{"formula": "SnNbO4", "sg": "Cm", "case": "substitutional Bi on the Sn site (BiSn)", "xc": "a hydrogen-like model (on r2SCAN's band mass)", "remark": "a hydrogen-like estimate", "donor transition level below the conduction band minimum [eV]": 0.01, "energy separation between the deepest defect level and the nearest band edge [eV]": 0.01}
{"formula": "SrMg4Ag", "sg": "Cmcm", "case": "(021) surface", "xc": "DFT (r2SCAN)", "E_vac − E_F [eV]": 2.9}
{"formula": "YCu2Ge2", "sg": "I4/mmm", "xc": "DFT (r2SCAN)", "K_0 [GPa]": 111}
{"formula": "MnCo3Si4", "sg": "R3", "case": "(2-1-13) slab", "xc": "DFT (r2SCAN)", "specific surface energy [J m-2]": 2.1}
{"formula": "YCu3S3", "sg": "R-3", "xc": "DFT (r2SCAN)", "volume per atom [Å³/atom]": 17}
{"formula": "orthorhombic lithium superoxide", "xc": "DFT (r2SCAN)", "ΔH_f [eV atom⁻¹]": -1.0}
{"formula": "TiIr", "sg": "Cmmm", "xc": "DFT (r2SCAN)", "volume per atom [Å³/atom]": 15, "lab value": "TiIr (P4/mmm): volume 14.74 Å³/atom (diffraction)"}
{"formula": "Er2FeIr3", "sg": "P6_3/mmc", "case": "(10-10) slab", "xc": "DFT (r2SCAN)", "E_vac − E_F [eV]": 3.7}
{"formula": "Zr36Ge17SbN18", "sg": "P-6m2", "xc": "DFT (r2SCAN)", "volume per atom [Å³/atom]": 16}
{"formula": "cobalt(II) chromite spinel", "xc": "hybrid DFT (HSE06)", "calculated smallest direct gap [eV]": 3.85, "lab value": "band gap 2.5 eV (single crystal, 10 K, optical conductivity onset from reflectivity)"}
{"formula": "Ni2Sn", "sg": "P6_3/mmc", "case": "Cl in an interstitial position (Cl_{i})", "xc": "DFT (r2SCAN)", "partial atomic volume of a single added Cl atom [Å^3]": 40.7, "change in the cell's net magnetic moment due to a single chlorine interstitial [μB]": 0.00}
{"formula": "Ba3SrTa2O9", "sg": "P63/m", "xc": "r2SCAN+U ΔSCF, scaled to measurement", "estimated lowest 4f→5d absorption energy of Ce³⁺ [eV]": 3.01}
{"formula": "zinc-blende beryllium polonide", "sg": "F-43m", "case": "(110) slab", "xc": "HSE06, as a correction to r2SCAN+rVV10", "IP (HSE06) [eV]": 5.03, "electron affinity (EA) from the HSE06 hybrid functional [eV]": 2.82}
{"formula": "Sc4In2O9", "sg": "P-3c1", "xc": "hybrid DFT (HSE06)", "volume per atom [Å³/atom]": 12}
{"formula": "Y2PtSn", "sg": "P2_1/m", "xc": "DFT (r2SCAN)", "net magnetic moment μ [μ_B/atom]": 0.0}
{"formula": "Sc4V23FeGe24", "sg": "C2", "xc": "DFT (r2SCAN)", "remark": "the magnetic order is undecided", "net magnetic moment μ [μ_B/atom]": 0.1}
{"formula": "δ-ATH", "xc": "hybrid DFT (HSE06)", "calculated bandgap energy [eV]": 7.9}
{"formula": "chalcopyrite MgSnP2", "case": "(103) slab", "xc": "r2SCAN+rVV10", "specific surface energy [J m-2]": 1.0}
{"formula": "Zn2BeSe3", "sg": "I-4m2", "xc": "r2SCAN+rVV10", "ρ [g/cm3]": 5.07, "energy relative to competing phases [meV/atom]": 24, "cohesive energy [eV atom⁻¹]": 3.40}
{"formula": "Pt5Ge", "sg": "C2/m", "case": "interstitial O", "xc": "DFT (r2SCAN)", "single-atom oxygen binding energy in the host [eV]": -0.77, "partial atomic volume of a single added O atom [Å^3]": 11.7, "change in the cell's net magnetic moment due to a single oxygen interstitial [μB]": 0.00}
{"formula": "Cs2HfO3", "sg": "Cmcm", "xc": "DFT (r2SCAN)", "ΔH_f [eV atom⁻¹]": -2.7}
{"formula": "diarsenic triselenide", "sg": "C2/m", "xc": "r2SCAN+rVV10", "ΔH_f [eV atom⁻¹]": -0.1, "lab value": "As2Se3 (phase not stated): formation enthalpy -103 kJ/mol (single crystal, 298.15 K, uncertainty 21 kJ/mol, direct synthesis calorimetry)"}
{"formula": "Sc5Sb3", "sg": "Pnma", "xc": "r2SCAN+rVV10", "volume per atom [Å³/atom]": 23}
{"formula": "Sc3Bi2Te", "sg": "C2/m", "xc": "r2SCAN+rVV10", "volume per atom [Å³/atom]": 26}